Simulation summary

According to CHGNet 0.3.0 (machine-learned potential), Cs2NaScF6 (Fm-3m) has a volume of 18.2 Å³/atom.
According to MACE-MPA-0 (machine-learned potential), CuGaOSe (R3m, no. 160) (pressure: 1.5 GPa) has a volume of 16.7 Å³/atom.
According to DFT (PBEsol), MgCdNF (P3m1) (+1.5% biaxial strain in the (0001) plane) has a volume of 15.5 Å³/atom.
According to DFT (PBE), ordered Sn₀.₂Ge₀.₄Si₀.₄ (R3m, no. 160) (pressure: 2 GPa) has a volume of 24.0 Å³/atom.
Experimentally, Co (Fm-3m) has a volume of 11.13 Å³/atom (291 K, diffraction). At the DFT (LDA) level, fcc cobalt (treated as non-magnetic) shows a volume of 9.6 Å³/atom.
At the GFN1-xTB (tight binding) level, ordered Si₀.₁₂₅Ge₀.₈₇₅ (Amm2, no. 38) (under uniaxial strain of +1% in the [010] direction) shows a volume of 24.2 Å³/atom.
When unstrained PdSb (P63/mmc) is measured, the volume is 20.10 Å³/atom (diffraction). At the DFT (PBE) level, sudburyite (palladium antimonide) (P6₃/mmc, no. 194) ((101̄0) in-plane biaxial strain of +4.5%) shows a volume of 21.8 Å³/atom.
According to PET-OMat-S (machine-learned potential), Pd₂Cu₂InSnBi₂ (P3m1, no. 156) has a volume of 21.3 Å³/atom.
According to SevenNet-l3i5 (machine-learned potential), PbSi₅N₈ (R3̄m, no. 166) has a volume of 9.7 Å³/atom.
At the DFT (PBEsol) level, SnSi₂O₆ (C2, no. 5) shows a volume of 14.2 Å³/atom.
According to PBE+U, HfMn9O20 (C2/m) has a volume of 10.1 Å³/atom.
According to DFT (PBE), ordered Ta₀.₅Nb₀.₅O₂ (P2₁/c, no. 14) ((010) in-plane biaxial strain of -0.5%) has a volume of 11.9 Å³/atom.
According to DFT (LDA), cubic perovskite CsCaF3 (Pm-3m) has a volume of 17.2 Å³/atom.
According to DFT (PBE), VRhAl (P6̄2m, no. 189) has a volume of 14.1 Å³/atom.
At the PW91 level, Hf3Ti2N5 (I4/mmm) shows a volume of 11.0 Å³/atom.
According to PBE+U, CuInSSe (Cc, no. 9) has a volume of 23.7 Å³/atom.